GGA-PBE run on Sn2CSi5 (space group Cm) (remark: without LO-TO splitting) finished: highest zone-center phonon frequency = 546 cm⁻¹
PBEsol+D3(BJ) run on α-cristobalite SiO2 (remark: without LO-TO splitting) finished: highest zone-center phonon frequency = 1106 cm⁻¹ [expt.: highest zone-centre phonon 1196 cm⁻¹ (powder, infrared spectroscopy)]
PET-OMat-S (machine-learned potential) run on Sr2Cu2SiGe (space group Pmm2) (remark: without LO-TO splitting) finished: highest zone-center phonon frequency = 295 cm⁻¹
PET-OMat-S (machine-learned potential) run on monoclinic TiZr2N3 (space group P2/m) (remark: without LO-TO splitting) finished: highest zone-center phonon frequency = 575 cm⁻¹
SevenNet-l3i5 (machine-learned potential) run on rhombohedral InTlSSe (space group R3m) (remark: without LO-TO splitting) finished: highest zone-center phonon frequency = 211 cm⁻¹
GGA-PBEsol run on NaCl-type RbBr, +3% (110) biaxial strain, out-of-plane dimension fixed (remark: without LO-TO splitting) finished: highest zone-center phonon frequency = 80 cm⁻¹ [expt.: RbBr (Fm-3m): highest zone-centre phonon 88 cm⁻¹ (film, far-infrared transmission)]
SevenNet-0 (machine-learned potential) run on orthorhombic SnZrPb2O6 (space group Pmm2) (remark: without LO-TO splitting) finished: highest zone-center phonon frequency = 721 cm⁻¹
PET-OMat-S (machine-learned potential) run on trigonal Pb8SSe4Te3 (space group P3m1) (remark: without LO-TO splitting) finished: highest zone-center phonon frequency = 202 cm⁻¹
LDA run on wurtzite InSb (space group P63mc) (remark: without LO-TO splitting) finished: highest zone-center phonon frequency = 185 cm⁻¹ [expt.: InSb (zincblende, F-43m): highest zone-centre phonon 179.6 cm⁻¹ (300 K, polarized micro-Raman)]
PET-OMAD-S (machine-learned potential) run on rhombohedral ordered W0.5Mo0.5B2 (space group R-3m) (remark: without LO-TO splitting) finished: highest zone-center phonon frequency = 912 cm⁻¹
PBE+rVV10L run on BiTeI, sheet, +2% biaxial strain in its plane (remark: without LO-TO splitting) finished: highest zone-center phonon frequency = 144 cm⁻¹
LDA run on rhombohedral ordered Sc0.5Al0.5N (space group R-3m) (remark: without LO-TO splitting) finished: highest zone-center phonon frequency = 698 cm⁻¹
PET-MAD-S 1.6 (machine-learned potential) run on orthorhombic TiGeO4 (space group Cmmm) (remark: without LO-TO splitting) finished: highest zone-center phonon frequency = 810 cm⁻¹
SevenNet-l3i5+D3(BJ) (machine-learned potential) run on YInO3 (space group R32) (remark: without LO-TO splitting) finished: highest zone-center phonon frequency = 576 cm⁻¹ [expt.: YInO3 (P63cm): highest zone-centre phonon 611 cm⁻¹ (powder, 295 K, Raman)]
PET-OMat-S (machine-learned potential) run on cubic RuTi (space group Pm-3m), constrained to the TiCo lattice (remark: without LO-TO splitting) finished: highest zone-center phonon frequency = 272 cm⁻¹
PET-OMat-S (machine-learned potential) run on Ba3CaMn4O12 (space group P-3m1) (remark: not the ground state; without LO-TO splitting) finished: highest zone-center phonon frequency = 689 cm⁻¹